Calculated properties

Task: estimate the PBE result for rock-salt ZrN in Fm-3m (remark: without LO-TO splitting).
Answer: highest Γ-point phonon frequency 477 cm^-1

Task: estimate the PBE result for CoGe in Pm-3m (fixed RuGe cell).
Answer: average distance from each atom to its closest neighbor 2.630 angstrom and ⟨d_NN⟩ (Co site, 8-fold coordination) 2.630 angstrom

Q: What does Stillinger-Weber (force field) give for ZnS in P3m1 (+1.6% uniaxial deformation along [1-100])?
A: The atomic volume is 19.8 Å³ per atom.
Experimentally, unstrained ZnS (8-layer polytype, P63mc) has a volume of 19.71 Å³/atom (diffraction).

Task: estimate the PBE result for YPdGe in F-43m.
Answer: K_0 88 GPa

Q: What does MACE-MPA-0 (machine-learned potential) give for ZrTi3O8 in P-4m2 (at 12 GPa)?
A: The atomic volume is 11.8 Å³ per atom.

Q: What does revPBE give for TiBiRu2O6 in R3?
A: The DOS near E_F (about ±0.2 eV) is 0.706 states/eV per atom.

Task: estimate the LDA result for 2H-GaSb.
Answer: K_0 56 GPa
Measurements on GaSb (F-43m) find a bulk modulus of 56 GPa (polycrystal, 298 K).

Task: estimate the r2SCAN result for Al2NP in P-4m2 (fixed Ga2NP cell) (remark: without LO-TO splitting).
Answer: highest Γ-point phonon frequency 496 cm^-1

Q: What does rev-vdW-DF2 give for Sc2Ge2Se5 in P-3m1?
A: The CBM effective mass is 0.24 m₀.

Task: estimate the HSEsol result for CO2 in Fd-3m.
Answer: calculated bandgap 5.77 eV

Q: What does PBE give for WReO6 in P4/mmm (-3.6% biaxial strain in the (001) plane) (remark: doubtful)?
A: The shortest O nearest-neighbour distance is 1.831 angstrom.

Q: What does r2SCAN give for Ru2PtNi in P3m1 (biaxially strained by -1.5% in the (0001) plane)?
A: The atomic volume is 13.2 Å³ per atom.

Task: estimate the MACE-MPA-0 (machine-learned potential) result for ordered Sn0.4Si0.1Ge0.5 in R3m.
Answer: formation energy from the elements 0.08 eV/atom

Task: estimate the PBE+D3 result for ordered In0.5Ga0.5Se0.5Te0.5 in P-6m2 (+2.4% uniaxial deformation along [11-20]).
Answer: energy relative to the unstrained structure 2.954 meV atom⁻¹ and uniaxial stress (+ tensile, − compressive) 1.263 GPa

Task: estimate the PBE+U result for Na8Fe5O10 in Cm.
Answer: net spin moment 0.78 μ_B/atom

Q: What does PBE give for CaNb2O6 in Fm-3m?
A: The transverse wave speed c_T in a polycrystalline solid is 4.801 km s⁻¹ and the elastic Debye temperature θ_D is 665.0 K.

Task: estimate the PBE result for ZrGeO4 in P-4m2.
Answer: formation energy from the elements -2.28 eV/atom

Task: estimate the PBE result for scheelite CaWO4 (biaxially strained by -2% in the (001) plane).
Answer: atomic volume 13.2 Å³ per atom
Experimentally, unstrained CaWO4 (I41/a) has a volume of 13.02 Å³/atom (298 K, diffraction).

Q: What does r2SCAN give for Ni4GeSi3 in P21 (at 10 GPa)?
A: The DOS near E_F (about ±0.4 eV) is 0.325 states/eV per atom.

Q: What does PBE give for CaGaSnH in P3m1?
A: The min. optical phonon freq. at Γ (imag. as negative) is 118.1 cm^-1.

Task: estimate the PBE result for Ga2Al5P2As5 in R3m (-4.5% uniaxial deformation along [1-100]).
Answer: average transverse strain 1.143 %

Task: estimate the PBEsol result for CdPbSe2 in R-3m (fixed MgPbSe2 cell).
Answer: average distance from each atom to its closest neighbor 2.851 angstrom and ⟨d_NN⟩ (Cd site, 6-fold coordination) 2.801 angstrom

Q: What does PBEsol give for Lu2S3 in R-3c (+1% uniaxial deformation along [11-20])?
A: The lattice parameter a is 6.663 angstrom, the unit-cell parameter c is 17.96 angstrom, the calculated density is 6.391 g/cc, the average distance from each atom to its closest neighbor is 2.629 angstrom, the shortest Lu nearest-neighbour distance is 2.629 angstrom and the longest center-to-vertex distance in the Lu coordination polyhedron is 2.703 angstrom.
As measured, unstrained Lu2S3 (corundum, R-3c) has a density of 6.26 g/cm³. As measured, unstrained Lu2S3 (ε, Al2O3 structure, R-3c) has a = 6.722, c = 18.16 Å.

Q: What does PET-MAD-S 1.6 (machine-learned potential) give for Cs2AgBiSb2 in P-4m2?
A: The formation energy from the elements is -0.36 eV/atom.

Task: estimate the r2SCAN+D3(BJ) result for Bi3V3N8 in Pm (-2.4% uniaxial deformation along [100]).
Answer: calculated bandgap 0.44 eV

Task: estimate the PBEsol result for ordered Ge1.5Si1.5N4 in P-6 (biaxially strained by -1% in the (0001) plane).
Answer: atomic volume 11.2 Å³ per atom

Task: estimate the RPBE result for a freestanding sheet of ZrSSe (fixed SnSSe cell).
Answer: IP 5.85 eV

Task: estimate the PBE result for RuZr2N3 in P-3m1.
Answer: atomic volume 11.2 Å³ per atom

Q: What does r2SCAN give for Si3C2Ge in I-4m2?
A: The DOS near E_F (about ±0.2 eV) is 0.188 states/eV per atom.

Q: What does r2SCAN give for YInN2 in Cmmm (remark: doubtful: it includes the strain energy of another functional's geometry)?
A: The formation energy from the elements is -0.98 eV/atom.

Task: estimate the MS2 result for cubic perovskite PbSnO3 (structure relaxed from Pmmm at 4 GPa).
Answer: ΔH relative to Pm-3m 0.00 meV atom⁻¹

Q: What does WC give for Fe2GaO4 in Imma (-1% biaxial strain in the (100) plane)?
A: The net spin moment is 0.07 μ_B/atom.
Measurements on unstrained Fe2GaO4 (spinel, Fd-3m) find a saturation moment per atom of 0.679 μB (quenched).